First-principles data

TiNb3Al2C2 (space group #156); DFT-PBEsol; length of lattice vector a: 3.067 Å; lattice constant c: 13.84 Å
InGaSe2 (space group Cm), sheet, 1 layer; HSE06@PBE; calculated minimum direct band gap: 2.536 eV
Mn2ZnS3 (space group Immm), (001) surface, 21.4 Å film; DFT-PBEsol (remark: not the ground state); magnetization M: 1.44 μB per atom
Pt2SSe3 (space group #6), isolated sheet, 1 layer; rev-vdW-DF2 (remark: doubtful); electron affinity (EA): 4.49 eV
Mg2Zn3S3Se2 (space group #160); SevenNet-0 (machine-learned potential); minimum optical phonon frequency ω_min at the Γ point (imaginary modes negative): 43.43 cm^-1
Zn2HfSnO6 (space group #146), In_Zn (site 2 of 2), 1 in 8; DFT-r2SCAN; length of lattice vector a: 5.324 Å; lattice constant c: 14.26 Å; ⟨dNN⟩ (dopant site, 3-fold coordination): 2.115 Å; ΔV/V (per-atom volumes): 2.374 %
Sn2GeSi5 (space group #160), neutral Si_Ge, 32-atom cell; DFT-PBEsol; density of states within about 0.4 eV of the Fermi energy: 0.082 states/eV per atom
TiSiC2 (space group #156), (11-20) surface, 8.0 Å film; revPBE; electron affinity (EA): 3.47 eV
Ge4Si3C (space group P3m1), (11-20) surface, 9.4 Å film; DFT-r2SCAN; electron affinity (EA): 4.64 eV
orthorhombic PtSi (space group Pnma); DFT (LDA); density of states within about 0.4 eV of the Fermi energy: 0.251 states/eV per atom
Heusler VMn2Al; DFT-PBE (remark: doubtful); density of states within about 0.4 eV of the Fermi energy: 0.681 states/eV per atom; spin polarization near the Fermi level: -81.80 %; largest single-site spin moment (m_max): 1.408 μB [observed: ordered moment 1.5 μB (for Mn, give or take 0.3, by neutron diffraction)]
In3Ga3SbP5 (space group #157); PET-OMat-S+D3(BJ) (machine-learned potential); Hill shear modulus: 35.00 GPa; VRH-averaged elastic modulus E: 89.33 GPa; highest Γ-point phonon frequency of the simulation cell: 351.0 cm^-1; enthalpy of mixing ΔH_mix from the P3m1 end members InGaSb2 and InGaP2: -7.031 meV atom⁻¹
Ga5AlAs6 (space group #146), neutral As_Ga (site 1 of 3), 24-atom cell, from the pure elements; PET-OMat-S+D3(BJ) (machine-learned potential); defect formation enthalpy ΔHf: 2.00 eV
WMoTe4 (space group #31), isolated sheet, 2 layers; PBE+D3(BJ) (remark: doubtful: the result may have an error that comes from the set-up or the analysis); work function: 4.40 eV
Al3PSb2 (space group Cm), Sn substituting for Al (next to 2 P and 2 Sb), 1 in 15; DFT-r2SCAN (remark: doubtful: it includes the strain energy of another functional's geometry); substitutional energy: 1.39 eV
MgZn5O6 (space group #156), neutral Va_O (site 2 of 6), 36-atom cell; DFT-PBEsol; mean radial displacement of the defect's first coordination shell (positive outward): -0.217 Å; maximum host-atom displacement: 0.313 Å
TiNbCo4 (space group F-43m), neutral Nb vacancy, 24-atom cell, from the pure elements; DFT-r2SCAN (remark: doubtful: it includes the strain energy of another functional's geometry); defect formation enthalpy ΔHf: 0.65 eV
t-hafnium oxide, (100) surface, 5.3 Å film; DFT (LDA); specific surface energy: 2.10 J/m²
B2NP (space group #160), neutral Va_P, 28-atom cell; DFT (LDA); cell spin magnetic moment: 1 μB; largest single-site spin moment (m_max): 0.319 μB
tetragonal silver gallium sulfide; DFT-PBEsol; length of lattice vector a: 5.667 Å; lattice constant c: 10.57 Å; ρ: 4.727 g/cm³; mean NN distance: 2.356 Å; smallest interatomic separation: 2.308 Å [observed: a = 5.755, c = 10.28 Å (chalcopyrite, 298 K), density 4.72 g/cm³ (chalcopyrite, X-ray)]
nickel (Ni) (space group #225), (111) surface, 12.2 Å film; DFT-PBE; specific surface energy: 1.91 J/m² [observed: Ni (Fm-3m): mean surface energy 2.3 J/m²]
SnGe2 (space group #156); TPSS; density of states within about 0.4 eV of the Fermi energy: 0.079 states/eV per atom
CdGeSe3 (space group #160); rVV10 (remark: without LO-TO splitting); highest optical phonon frequency at Γ: 198 cm^-1
Ca2P (space group #166); DFT-PBE; length of lattice vector a: 4.217 Å; lattice constant c: 20.33 Å; ρ: 1.768 g/cm³; mean NN distance: 2.836 Å; smallest interatomic separation: 2.836 Å
calcium disilicide (CaSi2) (space group #12), Y_Ca, 1 in 12; DFT-PBEsol; density of states within about 0.4 eV of the Fermi energy: 0.309 states/eV per atom
In3Ga3TeSe5 (space group #6); TPSS (remark: doubtful: it includes the strain energy of another functional's geometry); enthalpy of formation: -0.38 eV per atom
Ag2PdO2 (space group #71), (100) surface, 9.2 Å film; DFT-PBE; specific surface energy: 1.09 J/m²
LaYO3 (space group P-3m1), N substituting for O (next to 4 Y), 16.7% N; DFT-PBEsol; length of lattice vector a: 3.807 Å; lattice constant c: 11.81 Å; ⟨dNN⟩ (dopant site, 4-fold coordination): 2.262 Å; ΔV/V (per-atom volumes): 1.302 %
Cd3HgSe2S2 (space group #6); DFT-PBE; average nearest-neighbor distance around Se (CN = 4): 2.679 Å; average nearest-neighbor distance around S (CN = 4): 2.581 Å
TiVO4 (space group #119), (100) surface, 7.5 Å film; DFT-r2SCAN; magnetization M: 0.17 μB per atom
CuAlTe2 (space group I-42d), (110) surface, 8.5 Å film; DFT-PBEsol; ionization energy: 5.05 eV
zinc blende SnGe; PET-OMAD-S (machine-learned potential); cell volume per atom: 28.5 Å^3/atom